First-principles data

| Compound | Symmetry | Case | Method | Remark | Result | expt. |
|---|---|---|---|---|---|---|
| HfSnO4 | Pnc2, No. 30 | - | HSE06 hybrid DFT | - | density 8.351 g/cm³; mean distance to the nearest neighbour 2.026 Å; lattice constant a 5.209 Å; lattice constant b 4.834 Å; lattice constant c 5.705 Å; mean distance from Sn to its 6 nearest neighbours 2.070 Å | - |
| RhCu3 | I4/mmm, No. 139 | - | SG4 | - | density of states within about 0.4 eV of the Fermi level 0.881 states/eV per atom | - |
| Hf2TaNbC4 | R-3m | neutral Ta-on-Nb antisite, 32-atom cell, from the pure elements | HSE06 hybrid DFT | doubtful: it includes the strain energy of another functional's geometry | formation energy -0.22 eV | - |
| EuCd11 | I41/amd, No. 141 | neutral interstitial He (He_i), supercell size: 24 atoms | MGGAC | - | density of states within about 0.4 eV of the Fermi level 0.480 states/eV per atom; spin polarisation near the Fermi level 54.20 %; net spin moment of the cell 14.18 μB; largest spin moment on one atom 6.610 μB | - |
| Sc5Si2Bi | Fmmm | - | r2SCAN meta-GGA | - | density of states within about 0.4 eV of the Fermi level 1.073 states/eV per atom | - |
| Co2Si3 | P-3m1, No. 164 | (0001)-oriented surface, film 4.6 angstroms in thickness | r2SCAN meta-GGA | doubtful: a missing or small moment may come from starting with too little spin, or none | surface energy 1.63 J/m² | - |
| A15 Cr3Si | - | As substitutional on Cr (As_Cr), sublattice concentration 1/24 | revTPSS | doubtful: it includes the strain energy of another functional's geometry | substitution energy 2.16 eV | - |
| KGdS2 | R-3m | neutral Gd vacancy, 28-atom cell | DFT (PBEsol) | - | computed widest gap near the Fermi level 1.760 eV; computed gap between filled and empty levels 0.000 eV | KGdS2 (R-3m): band gap = 3.76 eV (doped, band edge in photoluminescence excitation) |
| MnAl6 | Cmcm, No. 63 | Li substitutional on Mn (Li_Mn), sublattice concentration 1/4 | r²SCAN+rVV10 | - | substitution energy 1.66 eV | - |
| Ca2Pd2Bi | C2/c, No. 15 | (010)-oriented surface, film 8.5 angstroms in thickness | DFT (PBEsol) | - | work function 3.54 eV | - |
| ordered Hf0.75Zr0.25S1.75Se0.25 | P3m1, No. 156 | P substitutional on S (P_S) (site 1 of 7), sublattice concentration 1/28 | rVV10 | doubtful | substitution energy 2.66 eV | - |
| ZrTi4Ir | C2/m, No. 12 | (010)-oriented surface, film 9.0 angstroms in thickness | HSE12 | - | computed band gap 0.00 eV | - |
| SnSi8C | Cm, No. 8 | (010)-oriented surface, film 5.6 angstroms in thickness | SCAN | - | work function 4.81 eV | - |
| full-Heusler MnCo2Si | - | Ti substitutional on Co (Ti_Co), sublattice concentration 1/16 | PET-OMat-S (machine-learned potential) | - | substitution energy 0.55 eV | - |
| Ga7AlP2As6 | R3m | Zn substituting for Ga (site 4 of 7), 1 in 21 | DFT (PBEsol) | doubtful | substitution energy 0.69 eV | - |
| Sc4C2SbP | P-6m2, No. 187 | neutral Sb on the P site (Sb_P), 32-atom supercell, elemental reference states | PET-OMat-S (machine-learned potential) | - | formation energy 1.30 eV | - |
| CaPd2SiP | I4mm, No. 107 | (100)-oriented surface, film 4.1 angstroms in thickness | HSE06 hybrid DFT | doubtful | work function 3.83 eV | - |
| La2Cr4Si3GeC2 | I4mm | - | r2SCAN meta-GGA | doubtful: it includes the strain energy of another functional's geometry | formation energy -0.39 eV per atom | - |
| keatite (SiO2) | P43212 | Ga substituting for Si (site 1 of 2), 1 in 12 | HSE06 hybrid DFT | - | computed widest gap near the Fermi level 6.480 eV; net spin moment of the cell 1 μB; largest spin moment on one atom 0.157 μB | undoped SiO2 (amorphous): band gap = 8.9 eV (approximate) |
| CrSeBr | P3m1, No. 156 | - | r2SCAN meta-GGA | - | largest spin moment on one atom 3.190 μB | - |
| V4Ru4Ni5 | I4/m, No. 87 | (100)-oriented surface, film 9.2 angstroms in thickness | HISS | - | computed band gap 0.00 eV | - |
| ScPt2Zn | P63/mmc | neutral Sc interstitial, 32-atom cell, from the pure elements | SCAN+rVV10 | doubtful: it includes the strain energy of another functional's geometry | formation energy -1.88 eV | - |
| Co2Al5 | P63/mmc, No. 194 | Pd substitutional on Al (Pd_Al) (next to 6 Al and 6 Co), sublattice concentration 1/20 | BLYP | doubtful: it includes the strain energy of another functional's geometry | substitution energy 0.15 eV | - |
| NbPt2 | Immm, No. 71 | Sb substitutional on Nb (Sb_Nb), sublattice concentration 1/9 | r2SCAN meta-GGA | - | lattice constant a 2.815 Å; lattice constant b 3.986 Å; lattice constant c 8.537 Å; mean distance from the doped site to its 12 nearest neighbours 2.863 Å; change in volume per atom 0.934 % | - |